Simulation summary

formula	space group	system	theory	remark	result	observed
rhombohedral LiMnS₂	R3̄m	-2.25% biaxial strain in the (10-10) plane	r2SCAN meta-GGA	not the ground state	electronic density of states near the Fermi level (within about 0.2 eV) 0.367 states/eV per atom; average band velocity magnitude at E_F 3.435 10⁵ m/s; spin polarization around the Fermi energy 100 %; largest local magnetic moment (spin contribution) 3.901 μB	-
InN	-	+1.6% biaxial strain in the (0001) plane	DFT-LDA	-	lattice strain perpendicular to the (0001) planes -1.332 %	-
trigonal Cd₂ZnS₂Se	P3m1	-	HSE06@PBE	-	calculated energy gap 1.58 eV	-
orthorhombic In₃PAs₂	Imm2	-	PET-OMat-S (machine-learned potential)	-	ΔH_f -0.23 eV per atom	-
tetragonal PdSe	P4₂/m	-2.4% uniaxial strain along [110]	DFT (PBEsol)	-	unit cell dimension c 6.961 Å; ρ 7.942 g/cm3; mean NN distance 2.431 Å; shortest Se–neighbor distance in the first coordination shell 2.417 Å; longest center-to-vertex distance in the Se coordination polyhedron 2.452 Å; average strain perpendicular to the loading direction 0.943 %	unstrained PdSe (B34, P42/m): a = 6.73, c = 6.91 Å; unstrained PdSe (P42/m): density = 7.8 g/cm³
Ge3SiO8	Pmmm	-	rigid-ion Morse (force field)	-	volume 9.1 A^3/atom	-
NaCrP2S7	C2	+1.2% biaxial strain in the (001) plane	DFT (PBE)	-	largest local magnetic moment (spin contribution) 2.811 μB; strain energy 1.202 meV/atom; average in-plane stress (σ_xx + σ_yy)/2 (tensile > 0) 0.719 GPa	-
O3-NaCoO2	R-3m	at 15 GPa	DFT (PBE)	-	ΔV/V_0 -8.551 %	-
triclinic AlTaO₄	P1	Cm order with 62% unlike pairs	r2SCAN meta-GGA	-	volume 12.4 A^3/atom	AlTaO4 (C2/m): volume = 11.73 Å³/atom (diffraction)
tetragonal GaAlN₂	P4/mmm	-	revPBE	-	calculated minimum direct energy gap 2.349 eV	-
SnGeSe₂	-	nanosheet	rev-vdW-DF2	-	direction-averaged hole mass m_h (harmonic mean) 0.248 m0	-
InGa5P3As3	Cm	-2.25% biaxial strain in the (001) plane, other dimensions held	GW (G0W0 from PBE)	-	calculated minimum direct energy gap 1.540 eV	-
cubic SrLaZnSbO₆	F4̄3m	-	r2SCAN meta-GGA	doubtful	direction-averaged hole mass m_h (harmonic mean) 0.676 m0	-
antiperovskite Sc₃BIn	-	-	DFT (PBE)	doubtful: differences from other cells or methods may come from unequal k-meshes, smearings or other settings	polycrystalline shear modulus in the Voigt-Reuss-Hill approximation 54.52 GPa; Hill-averaged Young's modulus 132.6 GPa; stiffness matrix element C11 159.0 GPa; stiffness matrix element C12 37.38 GPa; stiffness matrix element C44 50.69 GPa; Poisson's ratio from the Hill-averaged bulk and shear moduli 0.216	-
Sn7Ge	Cm	-	DFT-LDA	-	electronic density of states near the Fermi level (within about 0.2 eV) 0.092 states/eV per atom	-
hexagonal VSi₂	-	-1.5% biaxial strain in the (10-10) plane	PET-OMat-S (machine-learned potential)	-	volume 12.5 A^3/atom	unstrained VSi2 (P6422): volume = 12.82 Å³/atom (diffraction)
orthorhombic HfCo₂Al₂	Pbcm	-	DFT (PBE)	-	largest local magnetic moment (spin contribution) 0.680 μB	-
VSnS2Se2	P3m1	-	PBE+D3(BJ)	-	magnetic moment 0.17 Bohr magnetons per atom	-
orthorhombic Ag₃Cu₃Sn₂	Pmm2	-1.5% biaxial strain in the (100) plane	DFT-LDA	-	volume 15.4 A^3/atom	-
InSe	-	nanosheet	DFT (PBE)	without LO-TO splitting	highest optical phonon frequency at Γ 216 cm^-1	-
orthorhombic Pb₂TiSnO₆	Pmm2	-1.5% biaxial strain in the (001) plane	HSE06 hybrid DFT	-	calculated energy gap 3.37 eV	-
monoclinic ScAlO₃	Cc	-	BLYP	-	volume 15.1 A^3/atom	ScAlO3 (Pnma): volume = 9.30 Å³/atom (293 K, diffraction)
defect chalcopyrite ZnGa₂Te₄	I4̄	-	DFT (PBEsol)	-	m_e* 0.33 m0	-
trigonal BiNb₂SbS₄	P3̄m1	+1% biaxial strain in the (0001) plane	DFT (PBE)	doubtful	electronic density of states near the Fermi level (within about 0.2 eV) 0.226 states/eV per atom	-